Calculated properties

formula, space group, case, theory, remark, result, measured
LiAgGa2Se4, I-42m, -, r2SCAN, -, volume per atom 23.9 Å3/atom, -
CsRb2InBr3Cl, Pm, -, r2SCAN, -, calculated density 3.516 g/cm3; average nearest-neighbour interatomic distance 3.319 Å; lattice constant a 8.381 Å; lattice constant b 4.894 Å; c-axis lattice parameter 8.440 Å; lattice parameter β (conventional cell) 108.8 deg, -
antiperovskite Sc3InN, Pm-3m, -2.4% uniaxial strain along [110], PET-OMat-S (machine-learned potential), without LO-TO splitting, highest optical phonon frequency at Γ 493 1/cm, -
orthorhombic Ag3Sn, -, -, HSE06, without LO-TO splitting, highest optical phonon frequency at Γ 155 1/cm, -
Li2SrI4, C2/m, -, HSE06, -, calculated E_g^dir 5.064 eV, -
CsBrCl2, R-3m, -, HSE06, -, bulk modulus B 9 GPa, -
BaZnTe2O7, Ama2, under 7.5 GPa pressure, PBEsol, -, volume per atom 13.0 Å3/atom, "BaZnTe2O7 (Ama2) at ambient pressure: volume = 14.12 Å³/atom (296 K, diffraction)"
ordered Cd0.75Hg0.25S0.75Se0.25, P3m1, -, MVS, -, hole effective mass m_h* harmonically averaged over directions 0.437 m_e, -
Zr2Nb2CN, P2/m, -, SevenNet-0 (machine-learned potential), -, bulk modulus B 166 GPa, -
InGa2Al3P6, Pmm2, -, PBEsol, -, volume per atom 21.1 Å3/atom, -
rhombohedral KNbO3, -, strained +1.5% in shear between [11-20] and [1-100], HSE06, -, calculated VBM–CBM gap 3.79 eV, -
AgAuCaGeTe4, I-4, -, r²SCAN0, -, calculated VBM–CBM gap 1.80 eV, -